Computed values

Calculations on LiNb(PO4)2 (C2/m) with r²SCAN yield a mean atomic volume of 16.8 Å3/atom.
As measured, C3H3O3F4 (C2/c) has a volume of 11.06 Å³/atom (293 K, diffraction). Calculations on C₃H₃O₃F₄ (C2/c) with r2SCAN+rVV10 yield a mean atomic volume of 10.1 Å3/atom.
With r²SCAN, we obtain for Ba2Pd6Bi (C2/m) a mean atomic volume of 22.0 Å3/atom.
With r2SCAN+rVV10, we obtain for Bi₂ISe (R3̄m) a mean atomic volume of 35.4 Å3/atom.
In experiments on HoRhSn (P-62m), the volume is 20.66 Å³/atom (diffraction). Calculations on HoRhSn (P6̄2m) with r²SCAN yield a mean atomic volume of 20.6 Å3/atom.
Calculations on AgBa₃Pt₈ (R3m) with r²SCAN yield a mean atomic volume of 20.3 Å3/atom.
With r²SCAN, we obtain for YAu2In2 (Pmmn) a mean atomic volume of 23.3 Å3/atom.
With r²SCAN, we obtain for Ag₄GaIn₅ (C2/m) a mean atomic volume of 21.7 Å3/atom.